[PBEsol+D3(BJ)] HgCd2SeTe2 [I-4m2] (remark: without LO-TO splitting): highest zone-center phonon frequency = 189 cm-1
[HSE06@PBE] HfGeO₄ [I4₁/a], +0.75% uniaxial deformation along [110]: theoretical band gap = 5.90 eV
[GGA-PBE] Si₂CGe [R3m], -3% uniaxial deformation along [0001]: volume = 15.3 Å³/atom
[rVV10] ordered Sn₀.₅Ge₀.₅O₂ [P-3m1], -2% equibiaxial strain in (0001): theoretical band gap = 1.71 eV
[HSE06@PBE] orthorhombic Ca₂Si [Pnma], sheared by +1.8% between the [100] and [010] axes: theoretical smallest direct gap = 0.675 eV; vs lab value: unstrained Ca2Si (Pnma): band gap 0.9 eV (298 K)
[GGA-PBE] RuNiAl₂ [P4/mmm], -1% equibiaxial strain in (110): density of states within about 0.2 eV of the Fermi level = 0.348 states/eV per atom, mean Fermi velocity = 5.342 10⁵ m/s
[GGA-PBEsol] greenockite (CdS), -0.8% uniaxial deformation along [11-20] (remark: doubtful): static dielectric constant = 9.6; vs lab value: unstrained CdS (hexagonal, P63mc): static permittivity 10 (at 1 MHz)
[PET-OMat-S (machine-learned potential)] AlInO3 [R3c]: volume = 10.5 Å³/atom
[r²SCAN] HfB2 [P6/mmm], at 16 GPa: density of states within about 0.2 eV of the Fermi level = 0.084 states/eV per atom
[DFT-LDA] Ag₂InGaTe₄ [Fmm2], +1.2% uniaxial deformation along [010]: energy relative to the unstrained cell = 0.515 meV/atom, uniaxial stress, positive in tension = 0.512 GPa
[MACE-MPA-0 (machine-learned potential)] altaite (PbTe), -1.2% uniaxial deformation along [001]: volume = 35.0 Å³/atom; vs lab value: unstrained PbTe (Fm-3m): volume 33.73 Å³/atom (diffraction)
[GGA-PBE] ReMoS₂Se₂, atomically thin sheet, biaxial strain ε∥ = +1% (remark: doubtful): work function = 4.06 eV
[PBE+D4] In4GaBi5 [R3m], +1.5% biaxial strain in the (0001) plane (remark: doubtful): density of states within about 0.2 eV of the Fermi level = 0.141 states/eV per atom
[GGA-PBE] tetragonal rutile VO₂: formation energy = -2.29 eV/atom; vs lab value: formation enthalpy -713 kJ/mol (tetragonal)
[rev-vdW-DF2] tetragonal PtS: volume = 18.8 Å³/atom; vs lab value: volume 18.36 Å³/atom (diffraction)
[rSCAN] alpha-Pt₂Si, +0.5% uniaxial deformation along [001]: density of states within about 0.2 eV of the Fermi level = 0.236 states/eV per atom, mean Fermi velocity = 11.26 10⁵ m/s
[GGA-PBE] YBO₃ [Pm-3m]: mean electron effective mass = 0.47 m_e
[GGA-PBE] ordered Sn₀.₂₅Si₀.₇₅ [P3m1] (remark: without LO-TO splitting): highest zone-center phonon frequency = 449 cm-1
[DFT-LDA] W₃MoS₄Se₄ [Pm], -0.75% uniaxial deformation along [010]: theoretical smallest direct gap = 1.132 eV
[GGA-PBEsol] PdSi [Fm-3m], under an applied pressure of 1.5 GPa: volume = 15.4 Å³/atom; vs lab value: PdSi (Pnma) at ambient pressure: volume 14.51 Å³/atom (diffraction)
[r²SCAN] Pb₂Sn₄SSe₅ [Cm], -1.5% uniaxial deformation along [001]: lattice constant c = 7.441 Å
[r²SCAN+D3(BJ)] MoSeS [P-3m1], -1% uniaxial deformation along [11-20]: volume = 19.0 Å³/atom
[GGA-PBE] ordered Ta₀.₅Nb₀.₅N [P3m1]: density of states within about 0.2 eV of the Fermi level = 0.253 states/eV per atom, mean Fermi velocity = 3.576 10⁵ m/s
[GGA-PBEsol] NaNbO3 [R3c]: volume = 11.9 Å³/atom; vs lab value: volume 11.93 Å³/atom (84 K, diffraction)